First-principles data

MgZnHfO4 (Cm) was studied in vdW-DF3-opt2, where its mean atomic volume equals 13.0 Å³/atom. Within r2SCAN, Mg4Cu3Ga (P4/mmm) is found to have a mean atomic volume of 16.0 Å³/atom. Within vdW-DF-cx+U, CdHg3ZnTe5 (Imm2) (P = 2 GPa) is found to have a mean atomic volume of 32.0 Å³/atom. HgTe (F-43m) (at 6 GPa) was studied in BLYP, where its mean atomic volume equals 34.3 Å³/atom. Measurements on HgTe (F-43m) at ambient pressure find a volume of 33.85 Å³/atom (diffraction). Cu2GeSTe2 (Cm) was studied in HSE12s+SOC, where its mean atomic volume equals 24.1 Å³/atom. CdZn4Se5 (R3m) (ε_biax = -0.75% in the (0001) plane) was studied in Stillinger-Weber (force field), where its mean atomic volume equals 23.5 Å³/atom. BaSr3Ni4Si4 (I4mm) (P = 4 GPa) was studied in N12, where its mean atomic volume equals 19.0 Å³/atom. Within LDA, Nb6SnIr (Pm-3) is found to have a mean atomic volume of 17.0 Å³/atom. BaSrHgAs2 (Cmc21) was studied in r2SCAN0+SOC, where its mean atomic volume equals 30.1 Å³/atom. Hg2STe (Pmn21) (P = 1.5 GPa) was studied in r2SCAN, where its mean atomic volume equals 29.5 Å³/atom. GaBP2 (P3m1) (ε_biax = +3% in the (0001) plane) was studied in revTPSS, where its mean atomic volume equals 16.5 Å³/atom. Cs2MgI2Br2 (I4/mmm) was studied in PBEsol, where its mean atomic volume equals 38.9 Å³/atom. Within PBEsol, RbLaS2 (R-3m) is found to have a mean atomic volume of 29.8 Å³/atom. As measured, it has a volume of 30.54 Å³/atom (293 K, diffraction). Within PBEsol, Lu3TeS2 (P-3m1) is found to have a mean atomic volume of 21.1 Å³/atom. Ba2LaBiO6 (R-3) was studied in PET-OMAD-S (machine-learned potential), where its mean atomic volume equals 17.0 Å³/atom. MgCa2F6 (P-31m) was studied in r2SCAN, where its mean atomic volume equals 13.4 Å³/atom. Within r2SCAN, Ni3NCl2I (Pm) (remark: doubtful) is found to have a mean atomic volume of 19.8 Å³/atom. Within r2SCAN, Y3AlO (Pm-3m) is found to have a mean atomic volume of 21.0 Å³/atom. Within PBEsol, RbKSb2S4 (C2) (ε_biax = +0.8% in the (001) plane) is found to have a mean atomic volume of 30.8 Å³/atom. Ba3Mg3SbAs2H3 (R3) was studied in r2SCAN+SOC, where its mean atomic volume equals 23.7 Å³/atom. Within PBEsol, KAgF2 (R-3m) is found to have a mean atomic volume of 21.1 Å³/atom. YOF (P21/c) was studied in HSE06, where its mean atomic volume equals 14.2 Å³/atom. Experimentally, YOF (R-3m) has a volume of 13.10 Å³/atom (diffraction). TaNb3Ni2 (Amm2) was studied in HSE06, where its mean atomic volume equals 15.3 Å³/atom. MgNiCuSn (F-43m) was studied in r2SCAN, where its mean atomic volume equals 14.9 Å³/atom. Within r2SCAN, θ-manganese mononitride (I4/mmm) (uniaxial strain ∥ [110]: -3%) is found to have a mean atomic volume of 9.1 Å³/atom. Within MS2, Zn5Se2Te3 (I-4m2) is found to have a mean atomic volume of 25.8 Å³/atom. Na2GeBr4 (Cmmm) was studied in HISS, where its mean atomic volume equals 30.0 Å³/atom. Within rVV10, silver tungsten sulfide (I-42m) (uniaxial strain ∥ [100]: +3%) is found to have a mean atomic volume of 24.9 Å³/atom. Within TM, antiperovskite Mg3NSb (P = 5 GPa) is found to have a mean atomic volume of 15.4 Å³/atom. Ti4N2PSe (P-6m2) was studied in LDA, where its mean atomic volume equals 12.0 Å³/atom. BeHgMnTe3 (Imm2) was studied in r2SCAN (remark: not the ground state), where its mean atomic volume equals 29.7 Å³/atom. CdZnSSe (Pmm2) (ε_biax = -1.2% in the (001) plane) was studied in r2SCAN, where its mean atomic volume equals 23.7 Å³/atom.